H2TiWO6 (R3, #146) was studied in DFT (PBEsol), where its calculated minimum direct band gap equals 2.450 eV.

TlKAs2F12 (P-1, #2) was studied in DFT (PBEsol), where its lowest q = 0 optical phonon frequency ν_opt (minus sign if imaginary) equals 24.08 cm⁻¹.

ordered Ga0.5Al0.5As0.5Sb0.5 (P3m1, #156) was studied in DFT (PBEsol), where its lowest q = 0 optical phonon frequency ν_opt (minus sign if imaginary) equals 48.16 cm⁻¹.

AlGa2N3 (P3m1, #156) was studied in DFT (LDA), where its Hill-averaged shear modulus G_H equals 114.9 GPa, its polycrystalline Young's modulus (Hill) equals 290.5 GPa, its c11 equals 396.1 GPa, its c12 equals 127.7 GPa and its c13 equals 92.85 GPa.

HfMoN2 (P-6m2, #187) was studied in PET-OMat-S (machine-learned potential), where its lowest q = 0 optical phonon frequency ν_opt (minus sign if imaginary) equals 123.4 cm⁻¹.

Within PBE+U, Cs2RbCrF7 (Cmmm, #65) is found to have an a of 11.78 angstrom, a lattice constant b of 12.32 angstrom and a c-axis length of 6.167 angstrom.

Measurements on Pd (Fm-3m) find a shear modulus of 48.1 GPa (293 K), a Young's modulus of 112 GPa (fcc, 298 K), a C11 of 227.1 GPa (single crystal, 300 K) and a C12 of 175.2 GPa (280 K). Within DFT (PBEsol), Pd (Fm-3m) is found to have an electronic density of states near the Fermi level (within about 0.2 eV) of 2.120 states/eV per atom, a mean Fermi speed of 2.955 10⁵ m/s, a Hill-averaged shear modulus G_H of 52.40 GPa, a polycrystalline Young's modulus (Hill) of 144.8 GPa, a c11 of 245.5 GPa and a c12 of 183.4 GPa.

CuAlTi2O6 (R3, #146) ((0001) in-plane biaxial strain of -0.75%) was studied in DFT (r2SCAN), where its lowest q = 0 optical phonon frequency ν_opt (minus sign if imaginary) equals 89.87 cm⁻¹.

spinel CdY2S4 (Fd-3m, #227) was studied in PET-MAD-S 1.6+D3(BJ) (machine-learned potential), where its atomic volume equals 25 Å³/atom.

Within DFT (PBE), InSc4N5 (I4/m) (remark: doubtful: it includes the strain energy of another functional's geometry) is found to have a formation energy per atom of -1.5 eV per atom.

Within DFT (PBE), ordered MgS0.5Se0.375Te0.125 (P3m1, #156) is found to have an a of 4.173 angstrom, a c-axis length of 27.30 angstrom, a ρ of 2.772 g/cc, an average nearest-neighbour interatomic distance of 2.519 angstrom, a shortest S–neighbor distance in the first coordination shell of 2.454 angstrom and a d_max from S to its first coordination shell of 2.519 angstrom.

Within DFT (PBE), Li2SrNb2O7 (I4/mmm) (+1.5% uniaxial strain along [001], other dimensions held) is found to have an average nearest-neighbour interatomic distance of 2.051 angstrom, a shortest Li–neighbor distance in the first coordination shell of 2.090 angstrom and a d_max from Li to its first coordination shell of 2.090 angstrom.